DFT results

DFT (PBEsol) run on Fe2MnSi (Fm-3m, no. 225), +2% biaxial strain in the (001) plane finished: cell volume per atom = 10.6 Å3/atom; vs measured: unstrained Fe2MnSi (Fm-3m): volume = 10.92 Å³/atom (diffraction)
HISS run on InGeBi (Cm, no. 8) finished: cell volume per atom = 26.2 Å3/atom
DFT (r2SCAN) run on Ga2CaSe2Te2 (Cccm, no. 66), +2.4% biaxial strain in the (001) plane finished: cell volume per atom = 29.9 Å3/atom
PET-OMat-S (machine-learned potential) run on Al5GaInP7 (R3m, no. 160), +1% biaxial strain in the (0001) plane finished: cell volume per atom = 21.9 Å3/atom
SG4 run on Hf5Fe4Au (P4/mmm) finished: cell volume per atom = 15.7 Å3/atom
DFT (r2SCAN) run on Cu4AgRu3 (Cm, no. 8) finished: cell volume per atom = 13.2 Å3/atom
hybrid DFT (HSE06) run on NaKPH (P3m1, no. 156), +1.5% uniaxial strain along [11-20] finished: cell volume per atom = 23.4 Å3/atom
DFT (r2SCAN) run on IrPtBaGe2 (I-4m2, no. 119) finished: cell volume per atom = 22.0 Å3/atom
AM05 run on Co5MoCr2 (Cmmm, no. 65) finished: cell volume per atom = 10.8 Å3/atom
hybrid DFT (HSE06) run on AgAuS4 (P2/c, no. 13), +3% biaxial strain in the (001) plane finished: cell volume per atom = 22.3 Å3/atom
MACE-MPA-0 (machine-learned potential) run on Ni2RuAgC (P4/mmm, no. 123) finished: cell volume per atom = 12.0 Å3/atom
DFT (r2SCAN) run on PbHgSSe (P2/m, no. 10), at 4.5 GPa finished: cell volume per atom = 23.6 Å3/atom